When CoLaO3 (P-1) is calculated with hybrid DFT (HSE06), the Eg^HSE06 is 2.74 eV. Experiment gives CoLaO3 (rhombohedral distorted perovskite, R-3c) a band gap of 0.6 eV.

When CrCoCs2S4 (C2/m) is calculated with hybrid DFT (HSE06), the Eg^HSE06 is 1.60 eV.

When ScCsCl3 (P63/mmc) is calculated with hybrid DFT (HSE06), the Eg^HSE06 is 1.21 eV.

When NiAgF4 (P21/c) is calculated with hybrid DFT (HSE06), the Eg^HSE06 is 0.18 eV.

We ran hybrid DFT (HSE06) on CsKPt2Te4 (Cm) and found that its Eg^HSE06 is 1.23 eV.

We ran hybrid DFT (HSE06) on Al2Mn3B3O12 (Ia-3d) and found that its Eg^HSE06 is 1.76 eV.

When OsCsO3F3 (R3) is calculated with hybrid DFT (HSE06), the Eg^HSE06 is 4.21 eV.

When Co3Ni2O8 (R-3m) is calculated with hybrid DFT (HSE06), the Eg^HSE06 is 0.00 eV.

We ran hybrid DFT (HSE06) on NiK4O4 (P42/nmc) and found that its Eg^HSE06 is 1.92 eV.

When OsEu2H6 (Fm-3m) is calculated with hybrid DFT (HSE06), the Eg^HSE06 is 2.07 eV.

We ran hybrid DFT (HSE06) on Sn7Co14Zr13Te6 (R3) and found that its Eg^HSE06 is 1.05 eV.

When Bi2Au2Li3Na (Pm) is calculated with hybrid DFT (HSE06), the Eg^HSE06 is 0.06 eV.